Computed values

We ran HSEsol on a two-dimensional crystal of ordered InTe0.5Se0.5 (biaxially strained in plane by +1.5%) (remark: doubtful: the step to a band edge, which was taken from another method's bands, may not hold here) and found that its ionization potential is 5.93 eV.
When monoclinic Cd2Ba3As4 (C2/m, monoclinic) (-1% (100) biaxial strain) is calculated with DFT (PBE), the a is 17.31 angstrom, the b is 4.599 angstrom, the c is 7.329 angstrom, the density is 5.738 g/cc, the mean nearest-neighbour distance is 2.905 angstrom and the smallest first-neighbour distance of barium is 3.327 angstrom. In the lab, Cd2Ba3As4 (C2/m) shows a = 17.089, b = 4.608, c = 7.304 Å (single crystal, 296 K, single-crystal X-ray diffraction, on the paper's own axes).
We ran r2SCAN meta-GGA on orthorhombic NiCoSi2 (Pmm2, orthorhombic) ([001]–[010] shear strain: +4.5%) and found that its density of states N(E) averaged over approximately EF ± 0.2 eV is 0.247 states/eV per atom, its mean magnitude of the group velocity on the Fermi surface is 5.133 10⁵ m/s, its spin polarization near the Fermi level is -30.46 % and its largest atomic spin magnetic moment is 0.554 μ_B.
We ran SevenNet-0 (machine-learned potential) on trigonal AlNi4As3 (P-3m1, trigonal) (P-3m1 ordering, 12% unlike pairs) and found that its volume per atom is 14.3 Å3/atom.